Calculations on TiGe₂O₆(001) (C2) (5.9 Å film) with r2SCAN+rVV10 yield an ionization potential of 8.14 eV.

With HSE06, we obtain for In₂AlPSb₂(010) (Cm) (8.8 Å film) an ionization potential of 5.35 eV.

Calculations on a sheet of Mo4SSe7 (Cm) (1 layer) with LDA (remark: doubtful) yield an ionization potential of 5.59 eV.

With r2SCAN, we obtain for a nanosheet of WSeTe (P6₃mc) (1 layer) (remark: doubtful) an ionization potential of 4.71 eV.

Calculations on a nanosheet of tungsten disulphide (WS₂) (P6₃/mmc) (1 layer) with rev-vdW-DF2 yield an ionization potential of 5.88 eV. Experimentally, WS2 (R3m) has an ionisation energy of 5.74 eV (film, 1 layer).

Calculations on a nanosheet of ordered Hf₀.₅Zr₀.₅S₂ (C2/m) (1 layer) with PBE0@PBE yield an ionization potential of 7.25 eV.

With r2SCAN, we obtain for A-type lanthanum(III) oxide(0001) (12.1 Å film) an ionization potential of 5.71 eV.

Calculations on ordered Hf₀.₅Zr₀.₅O₂(010) (Pc) (5.2 Å film) with r2SCAN yield an ionization potential of 7.61 eV.

With HSEsol, we obtain for the (112̄0) face of MgZn₂O₃ (magnesium zinc oxide) (P3m1) (4.9 Å film) an ionization potential of 6.73 eV.

Calculations on the (11-20) surface of Sn2SSe (R-3m) (8.3 Å film) with r2SCAN yield an ionization potential of 4.67 eV.

Calculations on the (110) surface of AlN (F-43m) (9.3 Å film) with PBEsol yield an ionization potential of 5.73 eV. As measured, AlN (P63mc) has an ionisation energy of 9.5 eV (air-exposed epitaxial film, unchanged after sputter and anneal, synchrotron ARUPS).

With HSEsol, we obtain for a nanosheet of ZnGa₂P₂I₂ (remark: doubtful: the step to a band edge, which was taken from another method's bands, may not hold here) an ionization potential of 6.18 eV.